Simulation summary

NbW (space group Cmmm), at 9 GPa | PET-OMat-S (machine-learned potential) (remark: without LO-TO splitting) | ω_max(Γ): 239 cm⁻¹
Ga8P3NAs4 (space group R3m), -0.75% biaxial strain in the (0001) plane | MACE-MPA-0 (machine-learned potential) | average volume per atom: 20.7 Å3/atom
Al5PAs2Sb2 (space group Cm) | PBE | average volume per atom: 25.4 Å3/atom
hcp Cu (space group P63/mmc) | PET-OMat-S (machine-learned potential) (remark: without LO-TO splitting) | ω_max(Γ): 245 cm⁻¹
InCu3O2 (space group R-3m) | TPSS | density of states within about 0.2 eV of the Fermi energy: 0.086 states/eV per atom
cubic zirconia (space group Fm-3m) | PBEsol | isotropic Poisson ratio (VRH): 0.298 | longitudinal wave velocity of the polycrystalline aggregate: 8.459 km/s | isotropic aggregate VS: 4.538 km/s | Debye temperature from elastic constants: 680.3 K; vs experiment: Poisson's ratio 0.31 (cubic, 298 K); ZrO2 (phase not stated): longitudinal speed of sound 7020 m/s, or 7.02 km/s (ceramic, sample density 5.70 g/cm3), transverse speed of sound 3.66 km/s (ceramic, sample density 5.70 g/cm3)
4H-silicon carbide (space group P6_3mc), biaxially strained by +1.5% in the (0001) plane | PBE | strain-induced change in total energy: 8.192 meV atom⁻¹ | mean in-plane stress σ∥ (positive = tensile): 8.172 GPa
Si8CGe7 (space group Amm2), -2% uniaxial strain parallel to [100] | PBEsol | density of states within about 0.4 eV of the Fermi energy: 0.076 states/eV per atom | strain-induced change in total energy: 3.463 meV atom⁻¹ | axial stress under uniaxial loading (tensile positive): -2.854 GPa
In3GaSbAs3 (space group Pmm2), biaxially strained by +2% in the (001) plane | LDA | strain-induced change in total energy: 5.312 meV atom⁻¹ | mean in-plane stress σ∥ (positive = tensile): 1.424 GPa
ordered In0.5Al1.5O3 (space group R3) | SevenNet-l3i5+D3(BJ) (machine-learned potential) | Voigt–Reuss–Hill shear modulus: 110.9 GPa | VRH Young's modulus: 282.6 GPa | elastic tensor component C11: 395.3 GPa | elastic tensor component C12: 162.1 GPa | elastic tensor component C13: 110.0 GPa | elastic tensor component C33: 340.0 GPa
2H-CuInO2 (space group P63/mmc) | PET-OMAD-S (machine-learned potential) (remark: without LO-TO splitting) | ω_max(Γ): 706 cm⁻¹; vs experiment: CuInO2 (3-layer polytype, R-3m): highest zone-centre phonon 678 cm⁻¹ (powder, Raman)
ZrSe (space group P63/mmc) | PET-OMat-S (machine-learned potential) (remark: without LO-TO splitting) | ω_max(Γ): 209 cm⁻¹